First-principles data

- Rh1 Ti3 Zn2 [#99], lithium incorporated on the zinc sublattice (next to 1 Rh, 9 Ti and 4 Zn), site fraction 1/8: PBEsol ΔE_sub 1.2 eV
- Ge1 La1 O5 Sc1 [#15]: PBEsol average electronic part of the relative permittivity 4.222, static refractive index n(0) averaged over directions 2.055
- C1 Sn1 Ti3 [#63], neutral tin vacancy defect, 30-site supercell, all Δμ = 0 relative to the elemental phases: r²SCAN+SOC formation energy 3.1 eV
- Al1 Ga7 Se5 Te3 [#156]: BEEF-vdW Voigt–Reuss–Hill shear modulus 10.90 GPa, Young's modulus (Voigt–Reuss–Hill average) 27.35 GPa, elastic stiffness c11 69.55 GPa, elastic stiffness c12 16.64 GPa
- Au1 Br3 Cs4 [#65], tellurium incorporated on the bromine sublattice (site 1 of 2), site fraction 1/12: LC-ωPBE (remark: doubtful: the run may have ended in a false, metastable or unconverged electronic or spin state) theoretical largest energy gap near the Fermi level 4.189 eV, theoretical highest occupied to lowest unoccupied eigenvalue gap 0.000 eV, highest spin magnetic moment among all atomic sites 0.842 μ_B
- As2 Hf6 V1 [#189], (10-10) facet, film 12.7 angstroms in thickness: PBEsol+DMFT largest paramagnetic-state d-shell local moment at long times 0.138 μ_B, maximum instantaneous local moment of a d shell 1.856 μ_B, quasiparticle mass enhancement 1.023
- Pd1 Si1 Zr1 [#62], neutral silicon on the palladium site, 24-site supercell, all Δμ = 0 relative to the elemental phases: LDA (remark: doubtful: it includes the strain energy of another functional's geometry) formation energy 1.5 eV
- Al2 C1 [#164], tin incorporated on the aluminum sublattice, site fraction 1/18: PET-OMat-S (machine-learned potential) ΔE_sub 1.7 eV
- Al2 Ca1 Pt1, (11-20)-oriented film, ca. 9 Å thick, in the ordered crystal's own setting, outermost Al sites occupied by In: HISS theoretical band-gap energy 0.0 eV
- C4 N8 Si1 Sn1 [#215]: LDA median optical transition energy E_med 6.238 eV
- Sr2FeO3Cl [P4/nmm]: r2SCAN D(E) averaged from about 0.4 eV below to about 0.4 eV above EF 0.109 states/eV per atom, spin polarisation of the electronic states near the Fermi level -47.75 %, highest spin magnetic moment among all atomic sites 3.982 μ_B [observed: ordered moment = 3.929 μB (for Fe, 4 K, neutron powder diffraction)]
- Sc3 Zr1 [#12], niobium incorporated on the scandium sublattice (site 1 of 3), site fraction 1/24: PET-OMAD-S (machine-learned potential) ΔE_sub 0.3 eV
- Ag1 O2 Rb1 [#63], nitrogen incorporated on the oxygen sublattice, site fraction 1/16: HSEsol theoretical largest energy gap near the Fermi level 2.832 eV, theoretical highest occupied to lowest unoccupied eigenvalue gap 2.832 eV, total spin magnetic moment of the cell 1 μ_B, highest spin magnetic moment among all atomic sites 0.806 μ_B
- Al1 In2 P3 [#20], neutral aluminum vacancy defect, 24-site supercell, all Δμ = 0 relative to the elemental phases: HSE06 (remark: doubtful: it includes the strain energy of another functional's geometry) formation energy 6.0 eV
- tetragonal PbTiO3, erbium incorporated on the titanium sublattice, site fraction 1/8: PBEsol (remark: doubtful) total spin magnetic moment of the cell 3.849 μ_B, highest spin magnetic moment among all atomic sites 3.000 μ_B
- VPt [P4/mmm]: PBEsol mean atomic volume 14 Å^3/atom [observed: volume = 14.08 Å³/atom (diffraction)]
- Mg3 Sn3 Ta2 Zn3 Zr1 [#2]: PBEsol E_form 0.0 eV atom⁻¹
- Ag5 Cu4 [#157], (10-10) facet, film 8.3 angstroms in thickness: MEAM (force field) surface formation energy 0.9 J m⁻²
- Mo3 Ta4 W2 [#164], hafnium incorporated on the tantalum sublattice (next to 7 Mo, 4 Ta and 3 W), doped with 25% hafnium: r2SCAN cell parameter a 4.582 Å, lattice constant c 8.367 Å, average bond length at the dopant site (14 nearest neighbors) 2.996 Å, volumetric strain based on volume per atom 1.871 %
- Nb1 O4 Sc1 [#12], (110) facet, film 3.7 angstroms in thickness: WC E_vac − E_VBM 7.1 eV
- Li1 Pb1 Yb1 [#187], (11-20) facet, film 9.7 angstroms in thickness: LDA workfunction 3.7 eV
- K1 La1 Na1 Nb1 O5 [#129], germanium incorporated on the niobium sublattice, site fraction 1/4: r2SCAN cell parameter a 5.760 Å, lattice constant c 8.309 Å, average bond length at the dopant site (5 nearest neighbors) 1.843 Å, volumetric strain based on volume per atom -0.784 %
- tistarite (Ti2O3), hydrogen incorporated on the oxygen sublattice, doped with 4.17% hydrogen: r²SCAN+rVV10 (remark: doubtful: the average over energy may be far from the value at the Fermi level itself, and can even change the other way) D(E) averaged from about 0.4 eV below to about 0.4 eV above EF 0.444 states/eV per atom
- Al2 Cu1 Mn1 Pt2 Ti2 [#115], neutral copper vacancy defect, 32-site supercell, all Δμ = 0 relative to the elemental phases: PET-MAD-S 1.6 (machine-learned potential) formation energy -0.1 eV
- FeSi-type PdAl, magnesium incorporated on the palladium sublattice, site fraction 1/16: N12 (remark: doubtful) ΔE_sub 1.5 eV
- Al1 Zn7 [#187], cadmium incorporated on the zinc sublattice (site 3 of 3), site fraction 1/21: r²SCAN+SOC D(E) averaged from about 0.4 eV below to about 0.4 eV above EF 0.205 states/eV per atom
- Mo1 Ta3 [#51], (100) facet, film 4.6 angstroms in thickness: r2SCAN D(E) averaged from about 0.2 eV below to about 0.2 eV above EF 1.205 states/eV per atom
- Ag2CuSnSe4 [I-4], (100) surface, 14.7 Å film: r²SCAN+D3(BJ) (remark: doubtful: it includes the strain energy of another functional's geometry) surface formation energy 0.7 J m⁻²
- Pd1 Ta1 [#129], bismuth incorporated on the palladium sublattice, site fraction 1/16: r2SCAN D(E) averaged from about 0.4 eV below to about 0.4 eV above EF 0.641 states/eV per atom
- B1 Ru1 [#194], (10-10) facet, film 4.9 angstroms in thickness: PBEsol surface formation energy 2.5 J m⁻²
- Ag1 Au3 Ga4 Sr2 [#115], neutral strontium vacancy defect, 30-atom host supercell: HSE06 D(E) averaged from about 0.4 eV below to about 0.4 eV above EF 0.379 states/eV per atom
- Si2 Ta1 [#151], rhenium incorporated on the silicon sublattice, site fraction 1/18: OFR2 (remark: doubtful: it includes the strain energy of another functional's geometry) ΔE_sub 2.2 eV